Computed values

Within GGA-PBEsol, cubic MgTiNi₂ (space group Fm-3m) is found to have a theoretical band gap of 0.00 eV.
Within DD-RSH-CAM, Au2Al2SeS3 (space group P1) is found to have a theoretical band gap of 1.92 eV.
Within HSE, zinc-blende MgSe (at 1 GPa) is found to have a theoretical band gap of 3.75 eV. When MgSe (zinc blende, F-43m) at ambient pressure is measured, the band gap is 4.05 eV (300 K).
monoclinic SrCa₃Sn₂O₈ (space group Pm) was studied in GGA-PBEsol, where its theoretical band gap equals 2.77 eV.
hexagonal LaTeF (space group P6₃/mmc) (on the lattice of LaSeF) was studied in r²SCAN, where its theoretical band gap equals 1.11 eV.
monoclinic In₃GaAs₃Sb (space group Pm) (-0.75% uniaxial strain along [001]) was studied in HISS+SOC, where its theoretical band gap equals 0.24 eV.
rhombohedral LaYGeSe (space group R3m) was studied in HISS, where its theoretical band gap equals 0.00 eV.
trigonal In₂GaP₃ (space group P3m1) (-1.5% biaxial strain in the (0001) plane) was studied in QSGW, where its theoretical band gap equals 1.79 eV.
Cd5SeTe4 (space group I-4) was studied in r²SCAN, where its theoretical band gap equals 1.10 eV. Experiment gives Cd5SeTe4 (alloy, F-43m) a band gap of 1.43 eV (photoluminescence).
Within PBEsol+DMFT, Rh3As2 (space group P-3m1) is found to have a theoretical band gap of 0.00 eV.
Within r²SCAN, tetragonal CsBe₄P₃ (space group P4/mmm) is found to have a theoretical band gap of 1.19 eV.
Within HSE, tetragonal SrCa₂LiN (space group P4/mmm) is found to have a theoretical band gap of 0.00 eV.
Within HSE, hexagonal Ca₄N₂ClI (space group P-6m2) (at 4 GPa) is found to have a theoretical band gap of 3.34 eV.
Within HSE, La2Ge2Se (space group R-3m) (at 2 GPa) is found to have a theoretical band gap of 0.00 eV.
trigonal BaSn₂Te₃ (space group P-3m1) (on the lattice of SrSn2Te3) was studied in WC, where its theoretical band gap equals 0.62 eV.
InAlP2 (space group R3m) (+1% biaxial strain in the (11-20) plane) was studied in HLE17, where its theoretical band gap equals 1.67 eV. Experiment gives In0.5Al0.5P (zincblende random alloy, F-43m) a smallest direct gap of 2.6 eV (film, low-temperature optical absorption).